DFT results

When the (001) surface plane of open-framework Si (Si24) in Cmcm (6.3 Å thick hydrogen-passivated film) is calculated with r²SCAN, the excess energy per unit surface area vs. the bulk and free H₂ molecules is 0.086 J/m². We ran PBE on the (001) surface plane of η-AuSn₄ in Ccce (13.1 Å thick film) and found that its electronic density of states near the Fermi level (within about 0.2 eV) is 0.525 states/eV per atom. When a free-standing 2D crystal of SeTeW in P6₃mc (thickness of 3 layers) is calculated with LDA (remark: doubtful), the E_vac − E_CBM is 3.43 eV. When a neutral N vacancy in HfMoN2 in P-6m2 (36-atom cell, from the pure elements) is calculated with revPBE (remark: doubtful: it includes the strain energy of another functional's geometry), the formation energy is 0.45 eV. When the (112̄0) surface plane of In₂MgN₄Ti in P6̄m2 (8.8 Å thick film) is calculated with HSE06, the theoretical Eg^dir is 1.265 eV. When C14 Laves phase CaLi₂ in P6₃/mmc is calculated with r²SCAN, the V/N is 28.4 Å^3/atom. As measured, it has a volume of 28.97 Å³/atom (diffraction). We ran WC on the (110) surface plane of B2 TaW (6.9 Å thick film) and found that its electronic density of states near the Fermi level (within about 0.2 eV) is 0.925 states/eV per atom. When the (110) surface plane of C₂NbW in P4/mmm (6.6 Å thick film) is calculated with optB86b-vdW (remark: doubtful: it includes the strain energy of another functional's geometry), the surface energy per unit area is 1.70 J/m².